First-principles data

| Crystal | Symmetry | Method | Remark | Result | measured |
|---|---|---|---|---|---|
| Fe₄Ge₇Hf₄ | I4/mmm | r2SCAN | - | largest atomic moment 2.24 μB; magnetisation 0.00 T; size of the spin polarisation at Fermi level 0.00 %; lead of parallel spins over the best other order -53 meV per magnetic atom | - |
| TlMg7Zn6Te7Se7 | R3 | r2SCAN | - | largest atomic moment 0.16 μB; magnetisation 0.00 T | - |
| Zr4Fe3RuGe4 | P-42m | r2SCAN | - | largest atomic moment 2.78 μB; magnetisation 0.48 T; size of the spin polarisation at Fermi level 43 %; lead of parallel spins over the best other order 37 meV per magnetic atom | - |
| MgMnTeO6 | P312 | r2SCAN+U | - | largest atomic moment 2.59 μB; magnetisation 0.00 T; lead of parallel spins over the best other order -3 meV per magnetic atom | - |
| copper(II) nitrate | P2₁/c | r2SCAN+rVV10 | the magnetic order is undecided | largest atomic moment 0.64 μB; magnetisation 0.11 T; lead of parallel spins over the best other order 0.0 meV per magnetic atom | - |
| Ca7BeMn8Te8O48 | P1 | r2SCAN+U | the magnetic order is undecided | largest atomic moment 2.61 μB; magnetisation 0.00 T; lead of parallel spins over the best other order -1 meV per magnetic atom | - |
| Ir₂Ni₅Zn | P4/mmm | r2SCAN | - | largest atomic moment 0.97 μB; magnetisation 0.62 T; size of the spin polarisation at Fermi level 54 %; lead of parallel spins over the best other order 37 meV per magnetic atom | - |
| K₂Mo₂O₁₂SiV₂ | P2₁2₁2₁ | r2SCAN+rVV10 | - | largest atomic moment 1.35 μB; magnetisation 0.00 T; lead of parallel spins over the best other order -6 meV per magnetic atom | - |
| orthopyroxene manganese metagermanate | - | r2SCAN+U | - | largest atomic moment 4.21 μB; magnetisation 0.00 T; lead of parallel spins over the best other order -8 meV per magnetic atom | ordered moment = 4.04 μB (orthopyroxene (enstatite type), for Mn, 4.2 K, second Mn sublattice, neutron diffraction) |
| manganese(II) thiocyanate | C2/m | r2SCAN+rVV10 | - | largest atomic moment 3.93 μB; magnetisation 0.00 T; lead of parallel spins over the best other order -52 meV per magnetic atom | ordered moment = 4.02 μB (for Mn, at 1.5 K, by neutron diffraction, on a powder) |
| As₄K₅ | P1̄ | r2SCAN+rVV10 | the magnetic order is undecided | largest atomic moment 0.04 μB; magnetisation 0.01 T; size of the spin polarisation at Fermi level 7 % | - |
| orthorhombic O₃SmTi | - | r2SCAN | 4f moments left out; the magnetic order is undecided | largest atomic moment 0.65 μB; magnetisation 0.20 T; lead of parallel spins over the best other order 7 meV per magnetic atom | - |
| Fe₃Hg₃Ti₄ | P4/mmm | r2SCAN | the magnetic order is undecided | largest atomic moment 1.75 μB; magnetisation 0.00 T; size of the spin polarisation at Fermi level 0.00 % | - |
| Fe₃Pt | Pm3̄n | r2SCAN | - | largest atomic moment 3.05 μB; magnetisation 2.06 T; size of the spin polarisation at Fermi level 50 %; lead of parallel spins over the best other order 243 meV per magnetic atom | Fe3Pt (Cu3Au (L1_2) type, ordered, Pm-3m): saturation moment per atom = 2.2 μB (extrapolated to 0 K, magnetization); Fe3Pt (Pm-3m): ordered moment = 2.7 μB (for Fe) |
| Au₆Co₅CuO₁₂ | P3̄1m | r2SCAN+U | - | largest atomic moment 0.89 μB; size of the spin polarisation at Fermi level 19 % | - |
| Ba7LaCo3FeMo4O24 | R3m | r2SCAN | - | largest atomic moment 3.73 μB; magnetisation 0.27 T; size of the spin polarisation at Fermi level 100 %; lead of parallel spins over the best other order 9 meV per magnetic atom | - |
| La15TcO16Se4S8 | Pmm2 | r2SCAN | - | largest atomic moment 2.18 μB; magnetisation 0.00 T; lead of parallel spins over the best other order -1 meV per magnetic atom | - |
| FeGaO₅Si | Pnma | r2SCAN | - | largest atomic moment 3.91 μB; magnetisation 0.00 T; lead of parallel spins over the best other order -30 meV per magnetic atom | - |
| AlMoO₆Ta | Cmmm | r2SCAN+rVV10 | - | largest atomic moment 0.46 μB; magnetisation 0.00 T; lead of parallel spins over the best other order -7 meV per magnetic atom | - |
| tetragonal CoMoO₆Sr₂ | - | r2SCAN | the magnetic order is undecided | largest atomic moment 2.58 μB; magnetisation 0.00 T | - |
| Ge₃Nb₄Sc | I4/mcm | r2SCAN | the magnetic order is undecided | largest atomic moment 0.21 μB; magnetisation 0.03 T; size of the spin polarisation at Fermi level 6 %; lead of parallel spins over the best other order 0.0 meV per magnetic atom | - |
| IrNi₂Pt₂ | R3̄m | r2SCAN | - | largest atomic moment 0.94 μB; magnetisation 0.00 T; size of the spin polarisation at Fermi level 0.00 %; lead of parallel spins over the best other order -26 meV per magnetic atom | - |
| Fe₆GaGe | Fm3̄m | r2SCAN | - | largest atomic moment 2.65 μB; magnetisation 1.79 T; size of the spin polarisation at Fermi level 8 %; lead of parallel spins over the best other order 158 meV per magnetic atom | - |
| AuBi₁₆O₅₆Zr₁₅ | P1 | r2SCAN | the magnetic order is undecided | largest atomic moment 0.25 μB | - |